Measurements on NaSCN (Pnma) find a volume of 19.36 Å³/atom (diffraction). DFT-r2SCAN predicts that NaSCN (Pmn21) has a volume of 18.4 Å³ per atom.
In the lab, TiAg2O3 (C2/c) shows a volume of 13.18 Å³/atom (diffraction). DFT-r2SCAN gives TiAg₂O₃ (C2/m, monoclinic) a volume of 13.2 Å³ per atom.
DFT-r2SCAN predicts that MgB₂C₂ (Pbcn, orthorhombic) has a volume of 9.5 Å³ per atom.
DFT-HSE06 gives ScLiS₂ (R3̄m, rhombohedral) a volume of 17.8 Å³ per atom.
vdW-DF-cx predicts that Sc₂SeSI₂ (Pmm2, orthorhombic) has a volume of 29.4 Å³ per atom.
In the lab, PrB2C2 (P4/mbm) shows a volume of 11.07 Å³/atom (diffraction). DFT-r2SCAN gives PrB₂C₂ (P4/mbm, tetragonal) a volume of 11.3 Å³ per atom.
r²SCAN+rVV10 predicts that Ca₄Sr (P6₃/mmc, hexagonal) has a volume of 45.2 Å³ per atom.
r²SCAN+rVV10 predicts that KBCl₄ (I4₁/a, tetragonal) has a volume of 24.6 Å³ per atom.
r²SCAN+rVV10 predicts that NbK₃Se₄ (Pnma, orthorhombic) has a volume of 31.9 Å³ per atom.
DFT-r2SCAN gives antiperovskite SnSc₃C a volume of 18.5 Å³ per atom.
DFT-HSE06 predicts that NiBeF₆ (R3̄, rhombohedral) has a volume of 9.4 Å³ per atom.
r²SCAN+rVV10 predicts that RbReO2Cl4 (P1) (no spin) has a volume of 24.4 Å³ per atom.
r²SCAN+rVV10 predicts that Sn₂PtCs₂ (Cmmm, orthorhombic) has a volume of 38.8 Å³ per atom.
DFT-r2SCAN gives Cu₂Sc₃Y (P4/mmm, tetragonal) a volume of 20.9 Å³ per atom.
DFT-r2SCAN gives Ag2Cu2Ga6O9 (P21/m) a volume of 11.6 Å³ per atom.
DFT-r2SCAN gives PdAcCa₂ (Pnma, orthorhombic) a volume of 33.8 Å³ per atom.